- P63/mmc Tl(10-10) on I41/amd HfSiO4(100): r2SCAN+rVV10 (remark: this method failed a lab check: work of separation) ideal work of separation (W<sub>sep</sub>) 0.494 J/m^2
- cubic MgPd(100) on top of orthorhombic ZrO<sub>2</sub>(100): r2SCAN+rVV10 (remark: this method failed a lab check: work of separation) ideal work of separation (W<sub>sep</sub>) 1.30 J/m^2
- YOBr/arsenene vdW heterojunction: r2SCAN+rVV10 with HSE06 band edges conduction band offset of YOBr with respect to arsenene 1.37 eV
- Al<sub>2</sub>O<sub>3</sub> with a Pt<sub>3</sub>Hf overlayer: DFT (r2SCAN) (remark: a learned potential made the glass) vacuum work function of the separated metal slab 4.56 eV, ideal work of separation with unrelaxed surfaces 1.70 J/m^2
- Bi on InAlP2(001): DFT (r2SCAN) γ<sub>int</sub> 0.587 J/m^2
- tetragonal CuBSe<sub>2</sub>(101) on top of cubic SrO(100), coincidence cell 2: r2SCAN+rVV10 ideal work of separation (W<sub>sep</sub>) 0.712 J/m^2, shortest nearest-neighbour distance across the interface 1.82 Å, dipole potential step across the interface 1.72 eV
- MgS (F-43m): r2SCAN+rVV10 atomic volume 22.5 Å^3/atom; vs measured: MgS (Fm-3m): volume = 17.61 Å³/atom (diffraction)
- orthorhombic LaInO<sub>3</sub>(100) deposited on cubic Cu<sub>2</sub>O(110), coincidence cell 2: r2SCAN+rVV10 with HSE06 band edges valence band offset of LaInO<sub>3</sub> with respect to Cu<sub>2</sub>O -2.06 eV, conduction band offset of LaInO<sub>3</sub> with respect to Cu<sub>2</sub>O 0.338 eV
- trigonal Nd<sub>2</sub>O<sub>2</sub>Se(01-11) on top of tetragonal LaSF(001): r2SCAN+rVV10 ideal work of separation (W<sub>sep</sub>) 1.17 J/m^2, shortest nearest-neighbour distance across the interface 2.43 Å, dipole potential step across the interface -1.25 eV
- trigonal Ge<sub>2</sub>As<sub>2</sub>Te<sub>5</sub>(0001) on top of rhombohedral Sb<sub>2</sub>Te<sub>3</sub>(0001): r2SCAN+rVV10 ideal work of separation (W<sub>sep</sub>) 0.362 J/m^2, shortest nearest-neighbour distance across the interface 3.71 Å, dipole potential step across the interface 0.200 eV
- Si<sub>0.8</sub>Sc<sub>0.2</sub>O<sub>1.9</sub> in contact with GaN: r2SCAN with hybrid band edges (remark: a learned potential made the glass) hole tunneling barrier 1.74 eV
- cubic Fe(111)/tetragonal HfO<sub>2</sub>(101) interface, coincidence cell 2: r2SCAN+rVV10 with HSE06 band edges (remark: this method failed a lab check: a barrier's change between two metals on one substrate) Schottky barrier to the conduction band 1.19 eV, Schottky barrier to the valence band 5.12 eV